Calculated properties

crystal & space group & case & functional & remark & result & experiment \\
\hline
cristobalite-type phosphorus oxynitride & #24 & - & HSE06 hybrid DFT & - & calculated E$_{g}$ 6.74 eV & - \\
H$_{2}$NaO$_{4}$V & #43 & gap: HSE06, wavelength: 589, thickness: 500 & r2SCAN meta-GGA & - & calculated E$_{P}$ at the smallest direct gap 0.14 eV & - \\
double perovskite La$_{2}$MgO$_{6}$Zr & - & - & r2SCAN meta-GGA & - & calculated E$_{g}$ 4.79 eV & - \\
In$_{2}$Nb$_{3}$Rh$_{2}$ & #139 & - & r2SCAN+rVV10 & - & density ρ 9.57 g/cm3; cohesive energy per atom 5.53 eV per atom; total DOS at the Fermi energy 0.67 per eV per atom & - \\
rock-salt zirconium monoarsenide & - & - & r2SCAN meta-GGA & - & calculated E$_{g}$ 0.00 eV & ZrAs (P63/mmc): band gap = 0 eV (metallic, no gap) \\
silver aluminum disulfide & #156 & - & r2SCAN meta-GGA & - & volume per atom 18.4 Å3/atom & volume = 18.14 Å³/atom (diffraction) \\
La$_{2}$PdRu & #38 & - & r2SCAN meta-GGA & - & formation enthalpy -0.52 eV per atom & - \\
Pa3U & Pm-3m & - & DFT (PBE) & - & magnetic moment 0.00 μB/atom & - \\
B$_{2}$ClY$_{2}$ & #187 & face: (0 0 1) & PET-OMat, on slabs that it relaxed and DFT didn't & - & average surface energy of the equilibrium crystal shape from slabs relaxed only with a machine-learning potential 0.32 J/m^2; area fraction of the dominant facet family in the Wulff shape (slabs relaxed by MLIP only) 75 %; Wulff shape flatness (slabs relaxed with an MLIP only) 6.07; Wulff shape elongation (slabs relaxed with an MLIP only) 1; ECS sphericity from surface slabs optimised with an ML potential alone 0.58; {001} facet fraction in the Wulff construction (MLIP-relaxed slabs, no DFT relaxation) 75 % & - \\
Gd2ScO4Cl & I4mm & - & r2SCAN meta-GGA & - & formation enthalpy -3.52 eV per atom & - \\
BN$_{3}$Sr$_{3}$ & #176 & - & r2SCAN meta-GGA & - & magnetic moment 0.00 μB/atom & - \\
Ba3Ca3IrPt2 & P-62m & - & r2SCAN meta-GGA & - & density ρ 6.92 g/cm3; decomposition energy ΔE$_{d}$ (compound minus competing phases) 60 meV atom⁻¹; cohesive energy per atom 4.00 eV per atom; total DOS at the Fermi energy 0.32 per eV per atom & - \\
AsB$_{4}$P$_{3}$ & #156 & - & HSE06 hybrid DFT & - & calculated E$_{g}$ 1.86 eV & - \\
AsKNi (103) surface & #62 & - & r2SCAN meta-GGA & perhaps lowered by a distortion & surface formation energy 0.38 J/m^2 & - \\
AlO$_{2}$Tl & #20 & - & HSE06 hybrid DFT & - & calculated E$_{g}$ 3.80 eV & - \\
PbFCl-type FNdSe & - & - & r2SCAN meta-GGA & - & volume per atom 19.5 Å3/atom & - \\
AlCoGa$_{4}$Ti & #123 & - & BEEF-vdW & - & formation enthalpy -0.29 eV per atom & - \\
4H-SiC with aluminum doping of 10^17.6 cm⁻³ for a growth temperature of 1200 °C and an anion share of 1 & - & - & HSE06 defect energies in mass action & - & log₁₀ of the hole density in cm⁻³ 16.78; chemical potential excess over saturation -0.547 eV & - \\
GeRaRh (001) surface & #62 & - & r2SCAN meta-GGA & - & surface formation energy 0.39 J/m^2 & - \\
ZrVP & Pnma & (001) surface & r2SCAN+rVV10 & - & WF 3.89 eV & - \\
HoRuGa$_{3}$ & Pm-3m & - & r2SCAN meta-GGA & - & density ρ 9.20 g/cm3; decomposition energy ΔE$_{d}$ (compound minus competing phases) -2 meV atom⁻¹; total DOS at the Fermi energy 0.35 per eV per atom & - \\
Cu$_{4}$InMn & #186 & - & r2SCAN meta-GGA & - & formation enthalpy -0.06 eV per atom & - \\
ordered Sr$_{0.5}$Ca$_{0.5}$O & #166 & - & r2SCAN meta-GGA & - & volume per atom 15.4 Å3/atom & - \\
AuPbSn & P63mc & - & r2SCAN+rVV10 & - & density ρ 11.17 g/cm3; cohesive energy per atom 3.51 eV per atom; total DOS at the Fermi energy 0.453 per eV per atom & - \\
D0a NbPt$_{3}$ & - & - & r2SCAN meta-GGA & - & density ρ 18.00 g/cm3; decomposition energy ΔE$_{d}$ (compound minus competing phases) -77 meV atom⁻¹; cohesive energy per atom 6.59 eV per atom; total DOS at the Fermi energy 0.56 per eV per atom & - \\
ordered Sr$_{0.5}$Ca$_{0.5}$TiO$_{3}$ & #31 & - & r2SCAN meta-GGA & - & formation enthalpy -3.44 eV per atom & - \\
InAs structure under an imposed strain of +1.7% & - & - & VASP (HSE06, coarse mesh) & - & bimolecular recombination coefficient B 0.427 10⁻¹⁰ cm³/s; log10 of the direct hole Auger coefficient C$_{p}$ -26.24 cm⁶/s; min(ΔE$_{ΓX}$, ΔE$_{ΓL}$) 1.20 eV & - \\
AsBa$_{3}$O & #62 & - & r2SCAN+rVV10 & - & formation enthalpy -1.74 eV per atom & - \\
AsP$_{2}$Rh$_{5}$Ru & #44 & - & r2SCAN meta-GGA & - & formation enthalpy -0.65 eV per atom & - \\
Si(O)(O)–S–Si dimer capped with F (left) and OH (right) at a strain of +0.5% & - & - & DFT (PBE) & - & strain plus steric repulsion energy 0.61 eV per dimer; IP 5.20 eV & - \\
SiO2: α-quartz with 1 C, 1 Na and 1 O added, in charge state +1, structure 7fecce & - & - & our DFT code (PBEsol) & - & energy relative to the starting structure -0.36 eV & - \\
Cr$_{5}$Ge$_{3}$ (100) surface & #140 & - & RPBE & - & RPBE ΔE$_{ads}$(*H) -0.34 eV; RPBE ΔE$_{ads}$(*N) 0.00 eV; RPBE adsorption energy difference E$_{ads}$(H) − E$_{ads}$(N) -0.34 eV & - \\